Simulation summary

[DFT-HSE06] K2 S5 Sn2 (No. 15), at the r2SCAN+rVV10 geometry: calculated bandgap = 2.40 eV; vs experiment: band gap 2.36 eV (monoclinic)
[LAK] HgIn2Te4 (I-42m): calculated bandgap = 0.84 eV; vs experiment: band gap 0.9 eV (defect stannite, single crystal, 300 K, direct, E perpendicular to c, electroreflectance)
[DFT-r2SCAN] In2 Li2 Se6 Si1 (No. 9): calculated bandgap = 2.00 eV; vs experiment: band gap 2.54 eV (powder)
[G0W0@r²SCAN] alpha-cesium chloride (No. 221), at the r2SCAN+rVV10 geometry: calculated bandgap = 8.40 eV; vs experiment: band gap 8.2 eV
[DFT-HSE06] CsLaP4O12 (P21), on the r2SCAN structure: calculated bandgap = 7.17 eV
[r²SCAN0] In3 Ru1 (No. 136): calculated bandgap = 1.28 eV
[PBE0] indium nitride (InN): calculated bandgap = 1.30 eV; vs experiment: band gap 0.7 eV (300 K, direct)
[r²SCAN+D4] Ge1 P4 Rb4 Se12 (No. 29): calculated bandgap = 1.75 eV; vs experiment: Ge1 P4 Rb4 Se12 (orthorhombic): band gap 2.0 eV